Calculated properties

With PET-OMAD-S (machine-learned potential), we obtain for Sc$_2$Ti$_2$SiGe (Imma) a volume of 17.8 Å³/atom.
With rVV10, we obtain for NbTi2Te2Se4 (C2/m) a volume of 25.1 Å³/atom.
With MACE-MPA-0 (machine-learned potential), we obtain for Sr4SbAsBr2 (P21/m) a volume of 36.1 Å³/atom.
Calculations on Cd$_3$HgGe$_2$Te$_8$ (C2) with PET-MAD-S 1.6 (machine-learned potential) yield a volume of 35.4 Å³/atom.
Calculations on Hf$_2$RhZn (P4/mmm) with SevenNet-0 (machine-learned potential) yield a volume of 17.8 Å³/atom.
With r2SCAN meta-GGA, we obtain for YLuS3 (Cmcm) a volume of 22.0 Å³/atom.
With r2SCAN meta-GGA, we obtain for WMo$_9$ (P4/mmm) a volume of 15.7 Å³/atom.
Calculations on Rh$_4$Pd (Immm) with MACE-MPA-0 (machine-learned potential) yield a volume of 14.4 Å³/atom.
Calculations on Zr$_2$CoPtCu$_2$Al$_2$ (P$\bar{4}$m2) with r²SCAN+rVV10 yield a volume of 15.0 Å³/atom.
With EAM (force field), we obtain for Ag$_3$Cu$_2$ (R$\bar{3}$m) a volume of 15.3 Å³/atom.
With DFT (PBEsol), we obtain for Mg$_6$Ir$_4$ZnCdSi$_4$ (Cm) a volume of 16.3 Å³/atom.
With SevenNet-l3i5 (machine-learned potential), we obtain for In$_3$Au$_6$BiSb$_2$ (Cm) a volume of 24.4 Å³/atom.
Calculations on Tl$_2$CdTiO$_4$ (I$\bar{4}$) with BEEF-vdW yield a volume of 19.7 Å³/atom.
Calculations on Ti8Si2CN3 (Cm) with PET-OMAD-S (machine-learned potential) yield a volume of 12.0 Å³/atom.
Calculations on K$_2$TaNbO$_6$ (Imm2) with DFT (PBEsol) yield a volume of 12.7 Å³/atom.
Calculations on Ag$_5$F$_3$Br$_2$ (C2/m) with r2SCAN meta-GGA yield a volume of 18.3 Å³/atom.
Calculations on LaO2 (Immm) with DFT (PBEsol) yield a volume of 16.1 Å³/atom.
With HSE06 hybrid DFT, we obtain for Nb$_5$W$_3$ (Cmmm) a volume of 16.9 Å³/atom.
Calculations on Sc4Li2AlGa3 (Amm2) with r²SCAN+rVV10 yield a volume of 19.3 Å³/atom.
With MACE-MPA-0 (machine-learned potential), we obtain for NaScSn$_2$O$_6$ (R3) a volume of 12.5 Å³/atom.
With DFT-LDA, we obtain for NaCdP (F$\bar{4}$3m) a volume of 20.4 Å³/atom.
Calculations on RbAgC2 (P4/mmm) with r2SCAN meta-GGA yield a volume of 26.8 Å³/atom.
Calculations on Sc$_2$VFeO$_6$ (P2$_1$/c) with r2SCAN meta-GGA yield a volume of 10.3 Å³/atom.
With rVV10, we obtain for SbS2 (C2/m) a volume of 24.6 Å³/atom.
Calculations on InGa$_5$TeSe$_2$S$_3$ (Cm) with r²SCAN+D3(BJ) yield a volume of 25.0 Å³/atom.
Calculations on HgZn$_4$Se$_2$S$_2$Te (Pm) with PET-OMat-S+D3(BJ) (machine-learned potential) yield a volume of 23.4 Å³/atom.
With SG4, we obtain for InGa3AlP3As2 (C222) a volume of 22.0 Å³/atom.
With DFT (PBEsol), we obtain for ScGaN$_2$ (Cm) a volume of 12.3 Å³/atom.
Calculations on Fe5Ni (P-1) with HSE06 hybrid DFT yield a volume of 12.1 Å³/atom.
With r2SCAN meta-GGA, we obtain for CdSe (Pmmn) a volume of 31.4 Å³/atom. In the lab, CdSe (P63mc) shows a volume of 28.05 Å³/atom (diffraction).
Calculations on Sb$_4$As$_2$TeS$_3$ (Cm) with rev-vdW-DF2 yield a volume of 25.9 Å³/atom.
Calculations on Y$_6$RuGa$_2$ (P$\bar{6}$2m) with SevenNet-l3i5 (machine-learned potential) yield a volume of 26.0 Å³/atom.